| formula | space group | case | method | remark | result | experimental value |
|---|---|---|---|---|---|---|
| ZrPt3Se5Te3 | P3m1 | Br at the Se position (site 5 of 5), 1 in 15 | r²SCAN+rVV10 | - | cell length a 3.857 angstrom; c lattice constant 22.47 angstrom; average nearest-neighbor distance at the 3-coordinate dopant site 2.889 angstrom; per-atom volume change ΔV/V0 0.806 % | - |
| Cu3In | P63/mmc | (0001) surface, 4.3 Å film | DFT-PBEsol | - | surface energy σ 1.17 J/m2 | - |
| ordered MgHf0.75Zr0.25RhGa | P-43m | - | DFT-HSE06 | - | calculated Eg 0.00 eV | - |
| NiAlSn | F-43m | neutral missing Sn atom, 24-atom cell, from the pure elements | LAK | doubtful: it includes the strain energy of another functional's geometry | defect formation energy 2.47 eV | - |
| PtZn2Al | P63/mmc | Ge substituting for Al, 1 in 8 | AM05 | - | DOS within ~0.4 eV of EF 0.206 states/eV per atom | - |
| In4N3P | Pm | S at the P position, 1 in 4 | DFT-HSE06 | - | calculated gap between the highest occupied and lowest unoccupied levels 0.000 eV | - |
| PbCdSn2Se4 | P-1 | In at the Pb position, 1 in 4 | DFT-PBEsol | - | calculated gap between the highest occupied and lowest unoccupied levels 0.000 eV | - |
| RbTlCdSe2 | C2/m | (010) surface, 8.8 Å film | DFT-PBEsol | - | electron affinity (EA) 2.35 eV | - |
| La2AgCu | - | (110)-oriented film, about 8 Å thick | DFT-HSE06 | - | WF 2.94 eV | - |
| NbVMo2 | Fm-3m | - | WC | doubtful: it includes the strain energy of another functional's geometry | heat of formation -0.10 eV per atom | - |
| Ba2YNbO6 | Fm-3m | - | MACE-MPA-0 (machine-learned potential) | - | volume per atom 15.7 Å³/atom | volume = 14.99 Å³/atom (diffraction) |
| Au3TaSeS3 | R3m | - | WC | doubtful: it includes the strain energy of another functional's geometry | heat of formation -0.33 eV per atom | - |
| LaY2ScO6 | Cm | - | BEEF-vdW | - | hole effective mass mh* harmonically averaged over directions 1.242 m0 | - |
| ordered MgZr0.25Ti0.75O3 | P-1 | - | MACE-MPA-0 (machine-learned potential) | - | arithmetic mean of the Voigt and Reuss shear moduli 94.68 GPa; Young's modulus E in the Hill approximation 240.9 GPa; maximum zone-centre phonon frequency ω_max of the modelled cell 761.8 cm-1; Poisson's ratio (Hill) 0.272; longitudinal wave velocity of the polycrystalline aggregate 8.575 km s⁻¹; transverse acoustic velocity vT in polycrystalline form 4.796 km s⁻¹ | - |
| YSeO3F | P21/m | (010) surface, 3.5 Å film | DFT-HSE06 | - | electron affinity (EA) 2.19 eV | - |
| FeAl6 | Cmcm | Zn at the Al position (site 2 of 3), 1 in 24 | DFT-HSE06 | - | energy of substitution -0.01 eV | - |